{"compound": "SnZr2Mg", "space_group": "I4/mmm", "system": "neutral Zr-on-Mg antisite defect, 36-atom supercell, referenced to the pure elements", "method": "DFT (PBEsol)", "ΔEf [eV]": -0.21}
{"compound": "ordered In0.5Ga0.5P0.75As0.25", "space_group": "P3m1", "method": "DFT (PBEsol)", "volume per atom [Å3/atom]": 23.3}
{"compound": "Pb7CaSe8", "space_group": "Fmm2", "system": "two solute atoms near each other", "method": "hybrid DFT (HSE06)", "remark": "doubtful: it includes the strain energy of another functional's geometry", "E_int of the pair (< 0 for attraction) [eV]": -0.003}
{"compound": "Mg3BeS4", "space_group": "I-42m", "method": "hybrid DFT (HSE06)", "volume per atom [Å3/atom]": 20.3}
{"compound": "Ta2TiGe2", "space_group": "P4/mbm", "system": "(1 0 0)-oriented surface, slab thickness = 10.1 Å", "method": "DFT (PBEsol)", "surface energy σ [J/m2]": 2.64}
{"compound": "CuPt5Mg4", "space_group": "P4/mmm", "system": "(1 1 0)-oriented surface, slab thickness = 8.3 Å", "method": "DFT (PBEsol)", "remark": "doubtful", "density of states N(E) averaged over approximately EF ± 0.2 eV [states/eV per atom]": 0.355}
{"compound": "Au2Pd6Pt", "space_group": "C2/m", "system": "(1 0 0)-oriented surface, slab thickness = 12.5 Å", "method": "DFT (PBEsol)", "surface energy σ [J/m2]": 1.81}
{"compound": "CoFe7", "space_group": "P-6m2", "system": "(11-20)-oriented surface, slab thickness = 4.9 Å", "method": "DFT (PBEsol)", "remark": "doubtful", "surface energy σ [J/m2]": 4.07}
{"compound": "Bi2MnS4", "space_group": "P-1", "system": "Sb-on-Mn substitution (site 2 of 2), 1 out of 4", "method": "DFT (r2SCAN)", "remark": "not the ground state", "lattice parameter a [Å]": 4.010, "cell length b [Å]": 6.689, "unit cell dimension c [Å]": 13.56, "average bond length at the dopant site (6 nearest neighbors) [Å]": 2.763, "per-atom volume change ΔV/V0 [%]": 1.516}
{"compound": "Pb3O4 (lead tetroxide)", "space_group": "Pbam", "system": "Ga-on-Pb substitution (site 2 of 2), 1 out of 12", "method": "optB88-vdW", "calculated widest band gap in the vicinity of the Fermi level [eV]": 0.988, "calculated energy gap between occupied and unoccupied states [eV]": 0.000, "experimental value": "Pb3O4 (P42/mbc): band gap 2.1 eV (n-type)"}
{"compound": "MoTiBa2O6", "space_group": "I4/mmm", "method": "PBEsol+DMFT", "maximum dynamically screened moment of a d shell in the paramagnetic state [Bohr magnetons]": 1.374, "max. d-shell μ_inst [Bohr magnetons]": 2.008}
{"compound": "Fe9WVTi", "space_group": "R3m", "method": "DFT (r2SCAN)", "remark": "doubtful", "magnetic moment per atom [Bohr magnetons per atom]": 1.22}
{"compound": "AlTi4N3", "space_group": "P6_3/mmc", "system": "Pb-on-Ti substitution (6-fold site), 12.5% Pb doping", "method": "optB88-vdW", "calculated energy gap between occupied and unoccupied states [eV]": 0.000}
{"compound": "Ga4PAs3", "space_group": "P-4m2", "system": "Si substituting for P, 1 in 4", "method": "hybrid DFT (HSE06)", "calculated widest band gap in the vicinity of the Fermi level [eV]": 1.536, "calculated energy gap between occupied and unoccupied states [eV]": 0.000, "experimental value": "Ga4PAs3 (alloy, F-43m): band gap 1.72 eV (film, photoluminescence)"}
{"compound": "RbNa4I5", "space_group": "C2/m", "method": "PET-OMAD-S (machine-learned potential)", "ΔEf [eV per atom]": -1.41}
{"compound": "Ni3Nb2Si", "space_group": "P6_3/mmc", "system": "neutral missing Nb atom, 36-atom supercell, referenced to the pure elements", "method": "MACE-MPA-0 (machine-learned potential)", "ΔEf [eV]": 2.23}